Compound; Space group; Case; Method; Remark; Result; measured
ordered GaP₀.₇₅As₀.₂₅; Amm2, orthorhombic; P = 1.5 GPa; DFT-r2SCAN; -; "lowest ω_opt(Γ) (< 0 if imaginary) 71.33 cm⁻¹; mean high-frequency relative permittivity 9.703; orientationally averaged refractive index in the long-wavelength limit 3.115"; -
ordered Mg₀.₃₇₅Zn₀.₆₂₅Te; Pm, monoclinic; -; MACE-MPA-0 (machine-learned potential); -; bulk modulus B_0 42 GPa; -
sellaite (MgF₂); -; biaxial ε_∥ = +2%, (001) plane; PW91; -; theoretical electronic band gap 6.77 eV; unstrained MgF2 (P42/mnm): band gap 12.4 eV (reflectance)
Ca₂OsH₆; Fm-3m, cubic; +2% biaxial strain parallel to (110), zero out-of-plane strain; DFT-r2SCAN; -; "energy difference ΔE with respect to the unstrained lattice 3.489 meV/atom; average in-plane normal stress (+ tensile, − compressive) 2.832 GPa"; -
B₄N₃P; C2/m, monoclinic; -; r2SCAN+SOC; -; theoretical electronic band gap 0.00 eV; -
GaB3N2P2; P-6m2; -; rev-vdW-DF2; -; volume 13.8 A^3/atom; -
PdNiGeSi; Pm, monoclinic; biaxial ε_∥ = +4.5%, (001) plane; DFT-PBE; -; volume 15.2 A^3/atom; -
SnSi₂; Cm, monoclinic; -; DFT (LDA); -; theoretical electronic band gap 0.00 eV; -
ordered Hf₀.₇₅Zr₀.₂₅O₂; I-42m, tetragonal; biaxial ε_∥ = +1.2%, (100) plane; DFT-PBE; -; "energy difference ΔE with respect to the unstrained lattice 3.146 meV/atom; average in-plane normal stress (+ tensile, − compressive) 3.599 GPa"; -
RbLaSi2O6; P4/mmm; -; MACE-MPA-0 (machine-learned potential); -; volume 10.5 A^3/atom; -
ferroelectric LiNbO₃; R3c, rhombohedral; biaxial ε_∥ = -1.5%, (0001) plane; DFT-PBE; doubtful; electron effective mass m* 1.15 m0; -
ScV₂N₂I; P-6m2, hexagonal; -; AM05; -; theoretical electronic band gap 0.00 eV; -